Sr3Al2As3P [C2], -2.4% uniaxial strain along [100] by PBEsol+D3 → calculated bandgap 1.25 eV
Al3P2Sb [I-4m2], +2% [001] uniaxial strain, lateral dimensions fixed by TASK → calculated bandgap 1.71 eV
CdPSe3 [R-3] by r2SCAN+D3(BJ) → calculated bandgap 1.67 eV [expt.: band gap = 2.28 eV (rhombohedral)]
wurtzite CdTe [P63mc] by DFT-PBEsol → calculated bandgap 0.66 eV [expt.: CdTe (P63mc): band gap = 1.47 eV (film, UV-Vis absorption)]